formula  symmetry  method  volume [Å³ per atom]  measured
YSbSe4  Cc, monoclinic  r2SCAN+rVV10  27.0  -
ZrAu2AsP  Pmmn, orthorhombic  r2SCAN+rVV10  17.7  -
Cs4Cu3AuTe14Se2  P1, triclinic  r2SCAN+rVV10  34.3  -
Ni2SiO5  P-1, triclinic  r2SCAN+U  10.4  -
Fe2HfSe4  P4122  r2SCAN+rVV10  22.2  -
BeAl2O4  Pnma  r2SCAN meta-GGA  8.1  volume 8.14 Å³/atom (diffraction)
TaGe9  I-4, tetragonal  r2SCAN meta-GGA  23.7  -
Y2NiSnSe6  C2  r2SCAN+rVV10  25.7  -